Computed values

Formula  Space group  System  Method  Result  expt.
rhombohedral lanthanum gallate  R-3c, #167  -  DFT (PBEsol)  lattice constant a 5.528 Å; lattice constant c 13.28 Å; density 7.279 g/cm³; mean distance to the nearest neighbour 2.060 Å; mean distance from Ga to its 6 nearest neighbours 1.975 Å  a = 5.579, c = 13.54 Å (high-temperature, LaAlO3 type, high-temperature phase, hexagonal axes); LaGaO3 (perovskite, Pnma): density = 7.208 g/cm³ (from unit-cell volume)
Hf2GeSi3  C2  -  DFT (PBEsol)  lattice constant a 5.058 Å; lattice constant b 8.610 Å; lattice constant c 5.125 Å; density 8.790 g/cm³; mean distance to the nearest neighbour 2.643 Å; β of the conventional cell 119.5 °  -
Mo4S2Se3Te3  P3m1  -  rev-vdW-DF2  lattice constant a 3.350 Å; lattice constant c 26.50 Å  -
zirconium cobalt hydride  Cmcm, #63  -  DFT (PBE)  lattice constant a 3.532 Å; lattice constant b 10.39 Å; lattice constant c 4.322 Å; density 6.415 g/cm³; mean distance to the nearest neighbour 1.748 Å; shortest distance between two atoms 1.612 Å  a = 3.527, b = 10.463, c = 4.343 Å (powder, 298 K, diffraction, on the paper's own axes), density = 6.5 g/cm³
Al2NiNb  I-4m2, #119  Sn_Al defect (site 1 of 2), 1/18 substitution  DFT (PBE)  lattice constant a 3.815 Å; lattice constant c 8.273 Å; mean distance from the doped site to its 12 nearest neighbours 2.840 Å; change in volume per atom 1.506 %  -
hcp magnesium  -  Ag_Mg defect, 2.78% Ag-doped  DFT (PBEsol)  lattice constant a 3.168 Å; lattice constant c 5.093 Å; mean distance from the doped site to its 12 nearest neighbours 3.092 Å; change in volume per atom -1.580 %  -
YMg2B6  P2/m, #10  Lu_Y defect, 1/4 substitution  DFT (PBEsol)  lattice constant a 3.145 Å; lattice constant b 3.635 Å; lattice constant c 8.227 Å; mean distance from the doped site to its 12 nearest neighbours 2.566 Å; change in volume per atom -0.783 %  -
Ca2NiH4  Cmmm  Li substituting for Ca, 1 in 8  DFT (PBEsol)  lattice constant a 6.795 Å; lattice constant b 6.979 Å; lattice constant c 6.896 Å; mean distance from the doped site to its 8 nearest neighbours 2.439 Å; change in volume per atom -2.172 %  -
InBAsBi  R3m  -  DFT (PBE)  lattice constant a 4.130 Å; lattice constant c 20.68 Å; density 6.681 g/cm³; mean distance to the nearest neighbour 2.317 Å; shortest distance between two atoms 2.067 Å  -
SnHf2SiO8  I-4m2, #119  -  DFT (PBE)  lattice constant a 6.747 Å; lattice constant c 6.417 Å  -
Ga7InSe8  Pm, #6  -  PBE+D3(BJ)  lattice constant a 6.601 Å; lattice constant b 3.809 Å; lattice constant c 15.98 Å; β of the conventional cell 90.06 °  -
TiVSiGe  Pmm2  Ag substituting for Ti (next to 4 Ge, 2 Si and 6 Ti), 1 in 8  DFT (r2SCAN)  lattice constant a 2.838 Å; lattice constant b 8.097 Å; lattice constant c 5.089 Å; mean distance from the doped site to its 12 nearest neighbours 2.812 Å; change in volume per atom 0.823 %  -